DFT results

formula  space group  case  method  theoretical energy band gap [eV]  expt.
Mn3Si  Pm-3m  on the lattice of Mn3Ge  DFT-LDA  0.0  unstrained Mn3Si (Fm-3m): band gap 0 eV (a metal, no gap)
Cl3F  Cmc21  -  HSE06+D3  4.4  -